{"formula": "NaTa2N3(0001)", "sg": "P6_3/mmc", "xc": "r2SCAN", "workfunction [eV]": 2.5}
{"formula": "Tl4Sr8AlNb10ReO40", "sg": "P4/m", "xc": "r2SCAN, averaged at 300 K, over all directions", "avg. mh* [m_e]": 7.47}
{"formula": "Rb2SrSnO4", "sg": "I-4", "case": "(100) surface", "xc": "RPBE", "remark": "relaxed again to a volume 9% larger than its try's", "H adsorption energy (RPBE) [eV]": -0.25}
{"formula": "Mg2RhSb3O10(OH)2", "sg": "P-1", "xc": "PBEsol, with faces that a learned potential relaxed and DFT didn't", "formation energy of a 5 nm nanoparticle from MLIP-relaxed slabs (no DFT relaxation) [eV per atom]": -1.461}
{"formula": "fluorite-type MgF2", "sg": "Fm-3m", "xc": "r2SCAN", "shear modulus [GPa]": 40, "E [GPa]": 108, "measured": "MgF2 (P42/mnm): shear modulus 54.7 GPa (298 K, ultrasonic pulse superposition); MgF2 (tetragonal, P42/mnm): Young's modulus 138.5 GPa"}
{"formula": "Lu5Ir4Ge10", "sg": "P4/mbm", "xc": "r2SCAN", "formation energy per atom [eV per atom]": -0.8}
{"formula": "KPb12MoS14(101)", "sg": "P1", "xc": "r2SCAN+rVV10", "surface energy σ [J/m²]": 0.5}
{"formula": "Ba3InS4Cl", "sg": "I4/mcm", "xc": "HSE06", "theoretical E_gap [eV]": 3.9}
{"formula": "NaPO3NH3", "sg": "R-3", "xc": "r2SCAN+rVV10", "net magnetic moment μ [μB per atom]": 0.0}
{"formula": "V6N5", "sg": "Cmmm", "xc": "r2SCAN", "formation energy per atom [eV per atom]": -1.2}
{"formula": "Li3Sn", "sg": "Fm-3m", "xc": "r2SCAN", "crystallographic density Dx [g/cm^3]": 3.27, "energy above the convex hull of competing phases [meV per atom]": 16, "E_coh [eV per atom]": 2.41, "electronic density of states at the Fermi level N(EF) [per eV per atom]": 0.32}
{"formula": "MgAl2Ge2", "sg": "P-3m1", "xc": "r2SCAN", "V/N [Å³ per atom]": 20}
{"formula": "Sr2ScV2O9(10-2)", "sg": "P2_1/m", "case": "on: anion", "xc": "r2SCAN+U", "anion-site hydrogen adsorption energy ΔE_ads [eV]": -0.40}
{"formula": "Cs4(SO4)Te", "sg": "Pmc2_1", "xc": "HSE06", "theoretical E_gap [eV]": 3.2}
{"formula": "SrCaCu2Al(001)", "sg": "Imm2", "xc": "r2SCAN", "surface energy σ [J/m²]": 0.7}
{"formula": "SrPa2O6", "sg": "P-31m", "xc": "r2SCAN", "crystallographic density Dx [g/cm^3]": 7.00, "E_coh [eV per atom]": 7.20}
{"formula": "Sr5Pt6Ga6", "sg": "Im-3m", "xc": "r2SCAN", "V/N [Å³ per atom]": 22}
{"formula": "ZnIn4Al2SiP8(101)", "sg": "P2", "xc": "r2SCAN+rVV10", "remark": "may be polar", "surface energy σ [J/m²]": 1.0}
{"formula": "Pb2Ni2O7", "sg": "Fd-3m", "xc": "r2SCAN", "shear modulus [GPa]": 50, "E [GPa]": 137}
{"formula": "GaClF2", "sg": "C2/m", "xc": "r2SCAN+rVV10", "shear modulus [GPa]": 24, "E [GPa]": 59}
{"formula": "ZrZnPb", "sg": "P63/mmc", "case": "(11-20) surface", "xc": "r2SCAN", "surface energy σ [J/m²]": 0.6}
{"formula": "chalcopyrite CuAlS2", "sg": "I-42d", "xc": "DD-r2SCANH with spin-orbit coupling", "theoretical E_gap [eV]": 3.5, "measured": "band gap 3.4 eV"}
{"formula": "Tl(SO4)F", "sg": "C2/c", "xc": "r2SCAN+rVV10", "net magnetic moment μ [μB per atom]": 0.0}
{"formula": "Ca14YRuO4(O2)14", "sg": "I-4m2", "xc": "r2SCAN", "theoretical E_gap [eV]": 0.5}
{"formula": "Rb2ZnSe2", "sg": "Ibam", "xc": "HSE06", "theoretical direct band gap [eV]": 3.19, "theoretical Eg^SOC [eV]": 3.06}
{"formula": "BaAc5Sb2Te4", "sg": "P4/mmm", "xc": "r2SCAN+rVV10", "surface energy for the energetically favored orientation and termination [J/m²]": 0.40, "WF of the most easily formed facet in its most stable termination [eV]": 2.09}
{"formula": "Mn5AlB4", "sg": "Pmmm", "xc": "r2SCAN", "incompressibility [GPa]": 139}
{"formula": "TaWN2", "sg": "C2/m", "xc": "r2SCAN", "formation energy per atom [eV per atom]": -0.9}
{"formula": "Rb4NaLi3O4", "sg": "Cm", "xc": "QSGW", "Eg^dir (QSGW) [eV]": 6.43}
{"formula": "NaLa3SiSe3", "sg": "I4_132", "xc": "r2SCAN", "crystallographic density Dx [g/cm^3]": 4.98, "energy above the convex hull of competing phases [meV per atom]": 27, "E_coh [eV per atom]": 4.93}
{"formula": "CdBeTe2", "sg": "P41212", "xc": "a search for surface states (r2SCAN+rVV10)", "theoretical extent of unoccupied surface states into the band gap [eV]": 0.00, "theoretical intrusion of filled surface bands into the bulk gap [eV]": 0.00, "theoretical part of the energy gap Eg taken up by surface states [eV]": 0.00}
{"formula": "La2TiO5", "sg": "Pnma", "xc": "r2SCAN", "crystallographic density Dx [g/cm^3]": 5.44, "energy above the convex hull of competing phases [meV per atom]": -24, "E_coh [eV per atom]": 7.02, "measured": "density 5500 kg/m³"}